| formula | symmetry | functional | mean atomic volume [Å³ per atom] | experiment |
|---|---|---|---|---|
| Li6AsPS2Se6 | Cm | r²SCAN | 22 | - |
| orthorhombic ordered Cd0.5Zn0.5S | Pmn2_1 | HSE | 23 | - |
| Ba2SrCaP2O | Immm | r²SCAN | 27 | - |
| tetragonal Zr2NbRh | P4/mmm | GGA-PBEsol | 18 | - |
| orthorhombic MoCo2Ni | Fmmm | GGA-PBEsol | 11 | - |
| monoclinic TaW3Mo4 | P2/m | r²SCAN | 16 | - |
| monoclinic TiPt3S3Te4Se | Cm | r²SCAN+D3(BJ) | 23 | - |
| trigonal NaLiZnTe2 | P3m1 | PBE0 | 26 | - |
| tetragonal Hf3MnIr2 | P4/mmm | GGA-PBEsol | 16 | - |
| hexagonal LaPdPb | P-62m | GGA-PBEsol | 24 | - |
| monoclinic Ba2N2F | C2/c | GGA-PBEsol | 19 | - |
| tetragonal Cu2ZnHfS4 | P-42m | GGA-PBEsol | 19 | - |
| monoclinic LiAg3Ru2O6 | C2/m | r²SCAN | 12 | volume = 12.36 Å³/atom (298 K, diffraction) |
| MoPd2Si3 | Pmc21 | GGA-PBEsol | 14 | - |
| tetragonal Tm2Pd2In | P4/mbm | r²SCAN | 22 | - |
| monoclinic CuZn2AlSe4 | Pm | PET-OMat-S+D3(BJ) (machine-learned potential) | 22 | - |